Computed values

With LDA, we obtain for ordered Cd0.75Zn0.25O [P-43m] (remark: without LO-TO splitting) a highest zone-center phonon frequency of 517 cm-1.
With r²SCAN+rVV10, we obtain for GeSb4Se7 [P-3m1] (under +4.5% shear between [1-100] and [0001]) (remark: without LO-TO splitting) a highest zone-center phonon frequency of 212 cm-1.
Calculations on Co3CuAl4 [P4/mmm] with PBEsol (remark: without LO-TO splitting) yield a highest zone-center phonon frequency of 405 cm-1.
Calculations on Cr3Si-type V3Pt (+2.4% (001) biaxial strain, out-of-plane dimension fixed) with r2SCAN (remark: without LO-TO splitting) yield a highest zone-center phonon frequency of 253 cm-1.
With r2SCAN, we obtain for Rb2InScS4 [P2/m] (remark: without LO-TO splitting) a highest zone-center phonon frequency of 304 cm-1.
With r2SCAN, we obtain for Ni3ZnC [Pm-3m] (+1.6% (001) biaxial strain, out-of-plane dimension fixed) (remark: without LO-TO splitting) a highest zone-center phonon frequency of 605 cm-1.
Calculations on SrGa4O7 [C2/c] with MACE-MPA-0+D3(BJ) (machine-learned potential) (remark: without LO-TO splitting) yield a highest zone-center phonon frequency of 767 cm-1.
Calculations on CaTi2O4-type MgAl2O4 (ε_[100] = +2.25%, uniaxial) with r2SCAN (remark: without LO-TO splitting) yield a highest zone-center phonon frequency of 807 cm-1. Experimentally, unstrained MgAl2O4 (cubic spinel, Fd-3m) has a highest zone-centre phonon of 782 cm⁻¹ (single crystal, Raman spectroscopy).
Calculations on ordered Rb0.5K2.5P [P3m1] (+1.5% (0001) biaxial strain, out-of-plane dimension fixed) with r2SCAN (remark: without LO-TO splitting) yield a highest zone-center phonon frequency of 173 cm-1.
With PET-MAD-S 1.6 (machine-learned potential), we obtain for Mg2Au3Zn3 [Amm2] (remark: without LO-TO splitting) a highest zone-center phonon frequency of 305 cm-1.
Calculations on Ni2AgZn [Fm-3m] (16 GPa) with HSE06 (remark: without LO-TO splitting) yield a highest zone-center phonon frequency of 272 cm-1.
Calculations on ScZn3GaO6 [R3m] with PET-MAD-S 1.6+D3(BJ) (machine-learned potential) (remark: without LO-TO splitting) yield a highest zone-center phonon frequency of 667 cm-1.
With PBEsol, we obtain for ordered Mg4.5Cd0.5In [P-3m1] (remark: without LO-TO splitting) a highest zone-center phonon frequency of 261 cm-1.
With HSE06, we obtain for Cs2PbH4 [I4/mmm] (remark: without LO-TO splitting) a highest zone-center phonon frequency of 881 cm-1.
With MACE-MPA-0 (machine-learned potential), we obtain for L12 VRh3 (remark: without LO-TO splitting) a highest zone-center phonon frequency of 200 cm-1.
Calculations on Y3PbC [Pm-3m] with PBEsol (remark: without LO-TO splitting) yield a highest zone-center phonon frequency of 417 cm-1.